BaIn2O4 (P21/m) / AK13 / mean electronic relative permittivity: 3.681 / long-wavelength refractive index (mean over directions): 1.919
RbInO2 (R-3m, No. 166), +3% uniaxial strain along [0001], other dimensions held / DFT-HSE06 / computed smallest direct gap: 3.572 eV
Y2In2AlN5 (R-3m) / AM05 / volume: 12.4 Å³ per atom
LaIrH6 (R-3m, No. 166), -2.4% biaxial strain in the (11-20) plane / r²SCAN+D3(BJ) / volume: 8.9 Å³ per atom
VTl2F4 (I4/mmm, No. 139), +1.6% biaxial strain in the (001) plane / DFT-r2SCAN (remark: without LO-TO splitting) / highest zone-center phonon: 414 cm⁻¹
Sr2CaAu (P4mm, No. 99) / SevenNet-0 (machine-learned potential) / bulk modulus: 22 GPa
OsP4 (C2221), on the lattice of FeP4 / SevenNet-0 (machine-learned potential) (remark: without LO-TO splitting) / highest zone-center phonon: 505 cm⁻¹
ZnBi2TiO6 (R3, No. 146) / LDA+U (remark: doubtful) / hole mass (harmonic mean over directions): 1.549 m_e
NiSc2SiO6 (R-3, No. 148) / DFT-HSE06 / magnetic moment: 0.20 μB per atom
AgLiSn2Br6 (R3, No. 146) / DFT-r2SCAN / hole mass (harmonic mean over directions): 5.658 m_e
SrCa2P2 (P-3m1, No. 164) / DFT-PBEsol / bulk modulus: 44 GPa
Mg2NbIn (P4/mmm) / DFT-r2SCAN / volume: 19.6 Å³ per atom
BeCd3Se2Te2 (Fmm2, No. 42) / PBEsol+D3(BJ) (remark: doubtful: it includes the strain energy of another functional's geometry) / formation energy: -0.37 eV per atom
ZrAg4 (I4/m) / DFT-HSE06 / density of states within about 0.4 eV of the Fermi level: 0.357 states/eV per atom
Ba2YAgO4 (P4/mmm, No. 123) / vdW-DF3-opt1 (remark: without LO-TO splitting) / highest zone-center phonon: 637 cm⁻¹
rhombohedral Al4C3 (R-3m), -1.5% uniaxial strain along [1-100], other dimensions held / DSH / computed smallest direct gap: 3.060 eV
ScHfZr3 (Cm), +1.6% biaxial strain in the (001) plane / DFT-PBEsol / volume: 22.5 Å³ per atom
LaCaNiCu (Amm2, No. 38) / DFT-r2SCAN (remark: doubtful) / mean Fermi velocity: 3.486 10⁵ m/s
Zn8SeTe7 (P3m1), -2% biaxial strain in the (10-10) plane / DFT-HSE06 / lattice constant c: 27.69 Å / density: 5.624 g/cm³ / mean distance to the nearest neighbour: 2.599 Å / shortest distance from Zn to its first shell of neighbours: 2.451 Å / longest distance from Zn to its first shell of neighbours: 2.643 Å / strain normal to the (10-10) plane: 1.553 %
B8 BaO / rigid-ion Morse (force field) / lowest optical phonon at the zone centre (negative if imaginary): 85.10 cm⁻¹
Rb2WOCl5 (I4mm, No. 107), +1.5% uniaxial strain along [001], other dimensions held / DFT-PBEsol / density of states within about 0.2 eV of the Fermi level: 0.414 states/eV per atom / energy relative to the unstrained cell: 0.368 meV/atom / uniaxial stress, positive in tension: 0.293 GPa
CrIr3 (Pm-3m, No. 221), +1.5% biaxial strain in the (110) plane / DFT (LDA) / volume: 13.6 Å³ per atom
Zr2PdN (P6_3/mmc, No. 194) / DFT-PBEsol / formation energy: -1.17 eV per atom
Ni2Cu2Al (I4/mmm, No. 139), -2% biaxial strain in the (001) plane / DFT-PBEsol (remark: without LO-TO splitting) / highest zone-center phonon: 342 cm⁻¹
HfTaGaC (P-3m1, No. 164) / rev-vdW-DF2 / density of states within about 0.2 eV of the Fermi level: 0.288 states/eV per atom
Na2LiRhH6 (Fm-3m, No. 225) / PET-OMAD-S (machine-learned potential) / shear modulus (Hill average): 32.95 GPa / Young's modulus (Hill average): 77.81 GPa / elastic constant C11: 78.54 GPa / elastic constant C12: 21.70 GPa / elastic constant C44: 36.37 GPa / Poisson's ratio (Hill average): 0.181
SmIr2Sn2 (I4/mmm, No. 139) / LDA+U / magnetic moment: 1.21 μB per atom
1T-SnS2, +1.5% shear strain between [1-100] and [0001] / r²SCAN+D3(BJ) / lowest optical phonon at the zone centre (negative if imaginary): 207.8 cm⁻¹ / mean lattice thermal conductivity at 300 K: 11.54 W/(m K) / lattice thermal conductivity across the c axis at 300 K: 16.24 W/(m K) / mean lattice thermal conductivity at 300 K with a single isotope of each element: 11.79 W/(m K); vs experiment: SnS2 (P-3m1): thermal conductivity = 3.45 W/(m K) (nanostructure, 16 nm, in the basal plane, 295 K, microfabricated thermoelectric measurement platform)
CdTe (P6_3/mmc, No. 194) / DFT-r2SCAN / density: 6.971 g/cm³ / mean distance to the nearest neighbour: 3.058 Å / lattice constant a: 4.319 Å / lattice constant c: 7.078 Å / mean distance from the Cd site to its 6 nearest neighbours: 3.058 Å; vs experiment: CdTe (F-43m): density = 5.86 g/cm³ (300 K)
Cs2KOCl (P4/mmm, No. 123) / DFT-r2SCAN / volume: 34.5 Å³ per atom
Ag2RhCu (P4mm, No. 99), on the lattice of Ir2RhCu / DFT-PBEsol / density of states within about 0.2 eV of the Fermi level: 0.919 states/eV per atom / mean Fermi velocity: 3.278 10⁵ m/s / Drude plasma energy (mean over directions): 5.256 eV / Drude plasma energy (in the basal plane): 5.668 eV / Drude plasma energy (along c): 4.312 eV / resistivity times mean free path, ρλ (mean over directions): 8.645 10⁻¹⁶ Ω m²
GeSb2S4 (R-3m, No. 166), -2% biaxial strain in the (0001) plane / r²SCAN+rVV10 / strain normal to the (0001) plane: 1.783 %